According to HSE06, Cd3MgS2Te2 [P3m1] (at 6 GPa) has a volume of 27 Å³/atom.

At the LDA level, rhombohedral Sn2Te3 [R-3m] shows a lowest optical phonon at the zone centre (negative if imaginary) of 48.75 cm⁻¹.

At the HSE03 level, tetragonal C2Y [I4/mmm] shows a lowest optical phonon at the zone centre (negative if imaginary) of 331.0 cm⁻¹.

According to r2SCAN+D3(BJ)-ATM, Cs2CaCd2Te4 [C2/m] has a hole mass (harmonic mean over directions) of 0.582 m_e.

According to PBEsol, LuZr3N4 [Pm-3m] has a density of states within about 0.2 eV of the Fermi level of 0.281 states/eV per atom, a shear modulus (Hill average) of 169.5 GPa, a Young's modulus (Hill average) of 415.0 GPa, an elastic constant C11 of 540.5 GPa, an elastic constant C12 of 105.8 GPa and an elastic constant C44 of 143.5 GPa.

At the MS2 level, rhombohedral CPbSiSn [R3m] (remark: doubtful: it includes the strain energy of another functional's geometry) shows a formation energy of 0.7 eV/atom.

At the rVV10 level, Ag2BrI [P42cm] (remark: without LO-TO splitting) shows a highest zone-center phonon frequency of 231 cm-1.

At the r2SCANh level, CuNbO3 [C2/m] (+2% biaxial strain in the (001) plane, other dimensions held) shows a theoretical smallest direct gap of 1.953 eV, an energy relative to the unstrained cell of 4.893 meV/atom and a mean in-plane stress, positive in tension of 2.839 GPa. Experimentally, unstrained CuNbO3 (C2/m) has a smallest direct gap of 2.09 eV (powder, diffuse reflectance).

At the HSE06+BSE level, cubic F6LiTa [Fm-3m] (on the lattice of LiVF6) shows a binding energy of the lowest direct exciton of 3.738 eV, an energy of the lowest bright exciton of 5.616 eV and a refractive index at 589 nm with excitons of 1.530.

According to r2SCAN, cubic IrMgRhSc [F-43m] has a lowest optical phonon at the zone centre (negative if imaginary) of 149.6 cm⁻¹, an electron-phonon coupling constant λ of 0.148 and an electrons' mean free path at 300 K of 24.80 nm.

According to r2SCAN, Ru5Ge [P-3m1] (on the lattice of Fe5Ge) (remark: without LO-TO splitting) has a highest zone-center phonon frequency of 317 cm-1.

According to LDA, 4H-Ge [P63/mmc] (+3.6% biaxial strain in the (11-20) plane) (remark: without LO-TO splitting) has a highest zone-center phonon frequency of 273 cm-1. Experiment gives unstrained Ge (Fd-3m) a highest zone-centre phonon of 301 cm⁻¹ (Raman spectroscopy).

At the mTASK level, LiAg2Al3O6 [C2/m] shows a theoretical band gap of 3.1 eV.

At the GFN1-xTB (tight binding) level, rhombohedral MoNb3S8 [R3m] (+3% biaxial strain in the (0001) plane) shows a density of states within about 0.4 eV of the Fermi level of 0.829 states/eV per atom, an energy relative to the unstrained cell of 14.39 meV/atom and a mean in-plane stress, positive in tension of 4.387 GPa.

At the r2SCAN+rVV10 level, tetragonal Si7Sn3 [I-4m2] (-1.5% biaxial strain in the (001) plane) shows a volume of 23 Å³/atom.

At the HLE17 level, tetragonal AsB4P2Sb [P-4m2] shows a hole mass (harmonic mean over directions) of 0.283 m_e.

According to MACE-MPA-0 (machine-learned potential), orthorhombic Al2As2P3Sb3 [Imm2] has a lowest optical phonon at the zone centre (negative if imaginary) of -40.30 cm⁻¹.

At the r2SCAN+D3(BJ) level, tetragonal Ca2ClInO3 [P4/nmm] shows a volume of 16 Å³/atom.

At the LAK level, rhombohedral O3Te [R-3c] (+1.2% biaxial strain in the (0001) plane) shows a volume of 12 Å³/atom. Experiment gives unstrained O3Te (R-3c) a volume of 11.27 Å³/atom (diffraction).

According to QSGW, MgCN2 [P63/mmc] has a theoretical smallest direct gap of 7.061 eV.

At the rev-vdW-DF2 level, tetragonal CGe2Sn3 [I-4m2] shows a bulk modulus of 55 GPa.

At the MACE-MPA-0 (machine-learned potential) level, orthorhombic AgAu3Te2Y4 [Imm2] shows a volume of 27 Å³/atom.

At the r2SCAN+D3(BJ) level, orthorhombic MoNbS4 [Amm2] (remark: without LO-TO splitting) shows a highest zone-center phonon frequency of 401 cm-1.

At the PET-MAD-S 1.6 (machine-learned potential) level, rhombohedral O3Se [R-3c] shows a volume of 9 Å³/atom. Measurements on O3Se (P-421c) find a volume of 15.32 Å³/atom (diffraction).